DFT results

When Na2La2SSe3 (P3m1, no. 156) is calculated with SevenNet-0+D3(BJ) (machine-learned potential) (remark: without LO-TO splitting), the maximum zone-center phonon frequency (no LO-TO splitting) is 226 1/cm. We ran DFT (r2SCAN) on AgCuGa2O4 (P-6m2, no. 187) (-3.6% biaxial strain in the (0001) plane, other dimensions held) and found that its theoretical bandgap is 0.80 eV. We ran TPSS on YNi2Al3 (P6/mmm, no. 191) and found that its cell volume per atom is 15.7 Å³/atom. When PtNi2Si4 (R-3m, no. 166) (at 9 GPa) is calculated with r2SCAN+rVV10, the cell volume per atom is 12.9 Å³/atom. We ran optPBE-vdW on Bi2Sb2SSeTe4 (Cm, no. 8) (+1% uniaxial strain along [001]) and found that its cell volume per atom is 32.9 Å³/atom. We ran DFT (LDA) on CrB-type nickel monoboride and found that its cell volume per atom is 7.6 Å³/atom. As measured, it has a volume of 8.02 Å³/atom (diffraction). When lanthanum copper oxysulfide (Cmme, no. 67) is calculated with DFT (r2SCAN), the lowest zone-center optical phonon frequency (negative if imaginary) is 51.43 1/cm. We ran DFT (r2SCAN) on Sr2CN2F2 (P-3m1, no. 164) (-0.5% uniaxial strain along [1-100]) and found that its lowest zone-center optical phonon frequency (negative if imaginary) is 69.73 1/cm. We ran DFT (LDA) on NaMg2AlS4 (I-42m) (remark: doubtful) and found that its hole effective mass (harmonic mean over directions) is 1.795 m₀. We ran HSE12s on LaGa2Al2 (Fmmm) and found that its theoretical bandgap is 0.00 eV. We ran hybrid DFT (HSE06) on SrNiF6 (R-3m, no. 166) (at 12 GPa) and found that its cell volume per atom is 10.8 Å³/atom. In experiments on SrNiF6 (R-3m) at ambient pressure, the volume is 12.02 Å³/atom (diffraction). When LuIn3O4F4 (P1) is calculated with WC (remark: doubtful: it includes the strain energy of another functional's geometry), the energy relative to the composition-weighted average of InOF and LuOF in their P21/c forms is 10.66 meV/atom. We ran DFT (LDA) on WMo2S2Se4 (Cm, no. 8) (remark: doubtful: it includes the strain energy of another functional's geometry) and found that its E_form is -0.81 eV/atom. We ran DFT (r2SCAN) on ZnSnO3 (Amm2) and found that its E_form is -1.48 eV/atom. We ran DFT (r2SCAN) on CsCaP (P4/nmm, no. 129) (+1% biaxial strain in the (001) plane) and found that its out-of-plane strain normal to (001) is -0.834 %. When Ba2LaAu (P4/mmm) is calculated with DFT (r2SCAN), the D_calc is 6.199 g cm⁻³, the mean nearest-neighbour distance is 3.539 angstrom, the cell parameter a is 3.954 angstrom, the unit-cell parameter c is 10.46 angstrom and the mean distance between the lanthanum site and the 12 closest atoms is 4.198 angstrom.